DFT results

According to GGA-PBEsol, Al2ScInN4 in R-3m has a density of 5.561 g/cm³, a mean distance to the nearest neighbour of 2.124 Å, a lattice constant a of 3.052 Å, a lattice constant c of 29.95 Å and a mean distance from the In site to its 6 nearest neighbours of 2.278 Å.
According to GGA-PBEsol, diyttrium carbide in R-3m has a lattice constant a of 3.562 Å, a lattice constant c of 18.27 Å, a density of 4.710 g/cm³, a mean distance to the nearest neighbour of 2.453 Å, a shortest distance from C to its first shell of neighbours of 2.453 Å and a longest distance from C to its first shell of neighbours of 2.453 Å. Experimentally, Y2C (R-3m) has a = 3.616, c = 17.965 Å.
At the GGA-PBE level, Al2WTi in P4/mmm shows a density of states within about 0.2 eV of the Fermi level of 0.691 states/eV per atom and a mean Fermi velocity of 3.322 10⁵ m/s.
According to AM05, alpha-Sn in Fd-3m (at 6 GPa) has a calculated band gap of 0.00 eV. In experiments on Sn (α, Fd-3m) at ambient pressure, the band gap is 0.0 eV (300 K).
According to SCAN, Pb2Si in Fm-3m has a density of states within about 0.2 eV of the Fermi level of 0.467 states/eV per atom and a mean Fermi velocity of 8.034 10⁵ m/s.
At the PBE0 level, rock-salt lead telluride in Fm-3m ((001)-plane biaxial strain: +1.5%) shows a calculated band gap of 1.65 eV. In experiments on unstrained PbTe (Fm-3m), the band gap is 0.32 eV (298 K).
At the PET-OMAD-S+D3(BJ) (machine-learned potential) level, Al2InAs2Sb in I-4m2 shows a lowest optical phonon at the zone centre (negative if imaginary) of 56.87 cm⁻¹.
At the GW (G0W0@LDA) level, fluorite-type barium chloride shows a calculated band gap of 7.83 eV.
At the DFT-LDA level, CsCl-type cobalt aluminide (remark: doubtful) shows a mean Fermi velocity of 3.083 10⁵ m/s.
At the GGA-PBEsol level, ruthenium diselenide in Pa-3 (at 1.5 GPa) shows a bulk modulus of 169 GPa.
According to DFT-LDA, Al2CuAg in P-6m2 has a formation energy of -0.11 eV/atom.
According to DFT-LDA, NbRb3O8 in I-42m (remark: doubtful) has a hole mass (harmonic mean over directions) of 3.518 m_e.
According to HSE06@PBE, Ca2PI in R-3m (at 4 GPa) has a calculated band gap of 2.12 eV.
At the GGA-PBE level, w-boron nitride ([1-100], [0001] shear strain component = +1.5%) shows a calculated band gap of 5.17 eV. As measured, unstrained BN (phase not stated) has a band gap of 6.4 eV (300 K, indirect).
According to GGA-PBEsol, Ta3Ru2W in P4/mmm has a resistivity at 300 K of 56.6 μΩ cm.
At the DFT-LDA level, rock-salt strontium sulfide in Fm-3m shows a volume of 25.8 Å³/atom. Experimentally, it has a volume of 27.27 Å³/atom (diffraction).
At the DFT-LDA level, GeSSe in P3m1 shows a bulk modulus of 43 GPa.
According to rSCAN, zinc-blende aluminum antimonide has a volume of 29.5 Å³/atom. In experiments on AlSb (F-43m), the volume is 28.86 Å³/atom (diffraction).
According to PET-OMAD-S (machine-learned potential), rhombohedral germanium telluride has a shear modulus (Hill average) of 27.52 GPa, a Young's modulus (Hill average) of 67.18 GPa, an elastic constant C11 of 88.26 GPa, an elastic constant C12 of 20.10 GPa, an elastic constant C13 of 27.52 GPa and an elastic constant C33 of 46.53 GPa. Experiment gives it a shear modulus of 23.4 GPa (ultrasonic pulse-echo time of flight) and a Young's modulus of 50.9 GPa (resonant ultrasound spectroscopy at room temperature).
According to PET-MAD-S 1.6 (machine-learned potential), ordered Hg0.5Zn0.5S in P3m1 has an elastic constant C44 of 17.30 GPa, a Poisson's ratio (Hill average) of 0.354, a longitudinal speed of sound in a polycrystal of 3.853 km/s, a transverse speed of sound in a polycrystal of 1.832 km/s and an elastic Debye temperature of 216.9 K.
According to GGA-PBEsol, A15 V3Sn in Pm-3n has a lowest optical phonon at the zone centre (negative if imaginary) of 92.23 cm⁻¹.
At the GGA-PBE level, ZrHf2B6 in R-3m shows a formation energy of -1.01 eV/atom.
At the r2SCAN meta-GGA level, alpha-tantalum hemicarbide shows a resistivity at 300 K of 14.0 μΩ cm. Measurements on Ta2C (P-3m1) find a resistivity of 49 μΩ cm (293 K).
At the GGA-PBEsol level, NaAlSi in P4/nmm shows a density of states within about 0.2 eV of the Fermi level of 0.140 states/eV per atom, a Drude plasma energy (mean over directions) of 1.981 eV, a Drude plasma energy (in the basal plane) of 2.410 eV, a Drude plasma energy (along c) of 0.398 eV, a resistivity times mean free path, ρλ (mean over directions) of 59.05 10⁻¹⁶ Ω m² and a resistivity times mean free path, ρλ (in the basal plane) of 40.73 10⁻¹⁶ Ω m².